First-principles data

Q: What does r²SCAN+rVV10 give for YZrSb (I4/mmm)?
A: The volume is 25.1 Å³/atom.

Q: What does TPSS give for TaAlN (P4/nmm)?
A: The volume is 13.1 Å³/atom.

Q: What does rev-vdW-DF2 give for tetragonal zinc telluride (P42/mnm, tetragonal)?
A: The volume is 31.1 Å³/atom.
In the lab, ZnTe (F-43m) shows a volume of 28.22 Å³/atom (diffraction).

Q: What does HSE06 give for trigonal Al3NP2 (P3m1, trigonal)?
A: The volume is 16.8 Å³/atom.

Q: What does Hartree-Fock give for Cu2HgZrSe2Te2 (Fmm2) (+1% biaxial strain in the (100) plane)?
A: The volume is 33.2 Å³/atom.

Q: What does PET-OMAD-S (machine-learned potential) give for tetragonal silica (I-4, tetragonal)?
A: The volume is 16.3 Å³/atom.
As measured, SiO2 (P3221) has a volume of 12.55 Å³/atom (diffraction).

Q: What does r2SCAN give for monoclinic Ga4In2AuAgLa2 (C2, monoclinic)?
A: The volume is 22.2 Å³/atom.

Q: What does HSE06 give for Zr4IrGa (I422)?
A: The volume is 19.9 Å³/atom.